First-principles data

DFT-PBEsol gives L10 AuCu a length of lattice vector a of 2.823 Å and a c of 3.566 Å. As measured, it has a = 2.8, c = 3.67 Å (diffraction).